crystal & space group & system & measured & functional & remark & result \\
\hline
(1 0 0) orthorhombic ordered W0.5Mo0.5N surface & #44 & 8.6 Å thin film & - & r2SCAN & doubtful: it includes the strain energy of another functional's geometry & surface energy 2.0 J/m² \\
monoclinic ordered Sc0.75Al0.25N & #12 & neutral Al monovacancy (V_Al), 32 atoms/cell & - & HSE06 & doubtful: the moment doesn't fit the electron count, so bands are partly filled on this k-mesh & computed widest gap near the Fermi level 1.087 eV; computed gap between filled and empty levels 0.000 eV; net spin moment of the cell 2.248 μB; largest spin moment on one atom 0.310 μB \\
rhombohedral Mg2TiGeO6 & #146 & neutral Mg on the Ge site (Mg_Ge), 40 atoms/cell & - & LDA & - & computed widest gap near the Fermi level 3.062 eV; computed gap between filled and empty levels 0.023 eV \\
NbS2I2 & - & Te-on-I substitution (Te_I) in a sheet, x_Te = 8.33% & - & PBEsol & - & ionization potential 5.3 eV \\
GeTe & - & (11-20) film, about 10 Å thick & - & LDA & - & ionization potential 5.0 eV \\
Nb2O5 & P2/m & - & Nb2O5 (C2/c): volume = 11.91 Å³/atom (diffraction) & r2SCAN & - & volume 14 Å³ per atom \\
monoclinic ordered Sc0.25In0.25Al0.5N & #10 & neutral N monovacancy (V_N) (next to 3 Al, 2 In and 1 Sc), 32 atoms per supercell, pure elements as reference & - & PET-OMat-S (machine-learned potential) & - & formation energy 2.2 eV \\
hexagonal AlCu & #187 & Si-on-Al substitution (Si_Al), on 1 of 18 sublattice sites & - & PBE & doubtful & density of states within about 0.4 eV of the Fermi level 0.263 states/eV per atom \\
TaMoS3Se & P3m1 & neutral Mo-on-Ta antisite, 24-atom cell & - & rev-vdW-DF2 & - & mean outward shift of the defect site's first shell of neighbours -0.028 Å; largest shift of a host atom 0.030 Å \\
Cs12O2Br5Cl3 & R32 & - & - & PBE & doubtful: it includes the strain energy of another functional's geometry & energy of mixing from Cs6OCl4 and Cs6OBr4 in the R-3c structure 5.581 meV/atom \\
(1 0 0) orthorhombic WVO4 surface & #65 & 10.0 Å thin film & - & PBE & - & density of states within about 0.2 eV of the Fermi level 0.425 states/eV per atom; spin polarisation near the Fermi level 55.00 % \\
TiSi & Cmmm & neutral Si-on-Ti antisite, 32-atom cell, Si-rich & - & PBEsol & - & formation energy 0.0 eV \\
monoclinic InB5N6 & #8 & - & - & PBEsol & - & mean distance from B to its 4 nearest neighbours 1.663 Å \\
(1 1 0) cubic ordered Ta0.25Nb0.75 surface & #225 & 6.9 Å thin film & - & PBEsol & - & mean distance to the nearest neighbour 2.780 Å; distance between the film's outermost nuclei 4.539 Å; shortest distance between two atoms 2.759 Å \\
monoclinic ordered Hf0.5Zr0.5O2 & #4 & Y-on-Zr substitution (Y_Zr), on 1 of 4 sublattice sites & - & PET-OMat-S (machine-learned potential) & - & substitution energy 2.2 eV \\
ZnAl2 & P-3m1 & - & - & LDA & - & density of states within about 0.4 eV of the Fermi level 0.378 states/eV per atom \\
rhombohedral AgInTe2 & #166 & Hg-on-In substitution (Hg_In), on 1 of 7 sublattice sites & - & r2SCAN & - & density of states within about 0.4 eV of the Fermi level 0.448 states/eV per atom \\
tetragonal Li2CaSiO4 & #121 & - & volume = 10.33 Å³/atom (diffraction) & PET-MAD-S 1.6+D3(BJ) (machine-learned potential) & - & volume 10 Å³ per atom \\
rhombohedral GeTiO3 & #148 & - & - & MACE-MPA-0 (machine-learned potential) & - & formation energy -2.4 eV per atom \\
hexagonal Mn3Sn & #194 & - & - & PBEsol & - & net magnetic moment 1.2 μB per atom \\
rhombohedral MgMnTi2O6 & #146 & Sb-on-Ti substitution (Sb_Ti) (site 2 of 2), on 1 of 8 sublattice sites & - & PBE & doubtful & substitution energy 6.4 eV \\
HfTi3O8 & C222 & Nb substituting for Ti (site 1 of 2), 1 in 9 & - & PBE & doubtful & net spin moment of the cell 0.000 μB; largest spin moment on one atom 0.000 μB \\
(11-20) rhombohedral ZnTlGaO4 surface & #160 & 8.5 Å thin film & - & PBE+D3(BJ) & - & electron affinity 5.4 eV \\
(1 0 1) CuAl2-type FeSn2 surface & - & 10.2 Å thin film & - & PBEsol & not the ground state & density of states within about 0.2 eV of the Fermi level 0.716 states/eV per atom; spin polarisation near the Fermi level -37.13 %; largest spin moment on one atom 2.052 μB \\
tetragonal MgH2 & - & - & - & PET-OMat-S (machine-learned potential) & - & elastic constant C44 33.94 GPa; Poisson's ratio (Hill average) 0.224; longitudinal speed of sound in a polycrystal 8.139 km/s; transverse speed of sound in a polycrystal 4.854 km/s; elastic Debye temperature 737.1 K \\
orthorhombic NaGe3P3 & #26 & Si-on-P substitution (Si_P) (site 1 of 3), on 1 of 12 sublattice sites & - & PBE & - & lattice constant a 3.699 Å; lattice constant b 8.092 Å; lattice constant c 10.91 Å; mean distance from the doped site to its 3 nearest neighbours 2.436 Å; change in volume per atom -1.194 % \\
(11-20) trigonal NbMo2CN2 surface & #156 & 7.3 Å thin film & - & PBE & - & computed band gap 0.0 eV \\
monoclinic ordered Ge0.25Si0.75O2 & #10 & Al-on-Si substitution (Al_Si) (site 1 of 2), on 1 of 12 sublattice sites & - & PBEsol & - & lattice constant a 4.263 Å; lattice constant b 2.743 Å; lattice constant c 8.534 Å; mean distance from the doped site to its 6 nearest neighbours 1.875 Å; change in volume per atom 0.890 % \\
CdHgSSe & P3m1 & (11-20) surface, 8.4 Å film & - & revPBE & - & electron affinity 4.2 eV \\
TaC & - & (110) thin film, t ≈ 9 Å, outermost Ta atoms replaced with Nb & - & PBEsol & - & work function 3.9 eV \\
(1 0 0) orthorhombic Cu3Sn surface & #59 & 8.7 Å thin film & - & LDA & doubtful: it includes the strain energy of another functional's geometry & surface energy 1.3 J/m² \\
(0 0 1) rocksalt PbTe surface & - & 19.7 Å thin film & - & LDA & doubtful: it includes the strain energy of another functional's geometry & surface energy 0.3 J/m² \\